Simulation summary

Compound; Symmetry; System; Method; Remark; Cell volume per atom [Å^3/atom]; observed
cubic W3Al; #223; -; PET-OMat-S (machine-learned potential); -; 16; -
tetragonal RbYCuN2; #115; -; SevenNet-0 (machine-learned potential); -; 21; -
trigonal Pt3S4Se2; #164; -1.5% biaxial strain in the (0001) plane; rVV10; -; 20; -
tetragonal PbZrO2Se; #123; at 2.5 GPa; DFT-PBEsol; -; 18; -
MgO; P42/mnm; +2% uniaxial strain along [001]; DFT-PBEsol; -; 12; unstrained MgO (Fm-3m): volume 9.34 Å³/atom (300 K, diffraction)
ZrNbCN; P4mm; P4mm order with 33% unlike pairs; DFT-PBE; -; 12; -
omega-Zr; -; -; PET-MAD-S 1.6 (machine-learned potential); -; 23; Zr (Im-3m): volume 23.72 Å³/atom (diffraction)
SrZrN2; P4/nmm; at 20 GPa; DFT-PBEsol; -; 15; -
rhombohedral InAlSb2; #160; -; DFT-PBEsol; -; 32; -
orthorhombic W6Mo; #69; +2% biaxial strain in the (010) plane; GFN1-xTB (tight binding); -; 18; -
tetragonal Ba2FeNbO6; #123; spins alternating (001) planes; DFT-PBE; -; 14; -
monoclinic In3Li5O4; #12; -; MACE-MPA-0 (machine-learned potential); doubtful: it relaxed to a cell whose proportions differ from the given one's by over 8%; 14; -
cubic CsO4Cl; -; +1.2% biaxial strain in the (111) plane; SevenNet-l3i5 (machine-learned potential); -; 22; unstrained CsO4Cl (F-43m): volume 21.01 Å³/atom (diffraction)
orthorhombic HfZrVN3; #44; -; DFT-PBE; -; 11; -
CuO2; Fd-3m; -1% biaxial strain in the (001) plane; SevenNet-l3i5 (machine-learned potential); -; 12; unstrained CuO2 (Fmmm): volume 18.93 Å³/atom (diffraction)
Li2PtC2; P-3m1; -; DFT-r2SCAN; -; 13; -
CaF2-type NiSi2; -; -2% uniaxial strain along [001]; GFN1-xTB (tight binding); -; 15; unstrained NiSi2 (Fm-3m): volume 13.17 Å³/atom (diffraction)
orthorhombic HfWO5; #31; +2% biaxial strain in the (100) plane; MACE-MPA-0 (machine-learned potential); -; 15; -
hexagonal TiHI; #194; -; DFT (LDA); doubtful; 22; -
monoclinic Sn5Ge3O8; #8; at 1.5 GPa; rev-vdW-DF2; -; 16; -
tetragonal Sr2NbRuO6; #87; -; vdW-DF; -; 13; -
orthorhombic PtPdSi2; #26; -; DFT-PBE; -; 15; -
triclinic TaNb2W3; #1; -; PET-OMat-S (machine-learned potential); -; 17; -
body-centered tetragonal Sn; #139; -; DFT-PBEsol; -; 26; volume 29.51 Å³/atom (diffraction)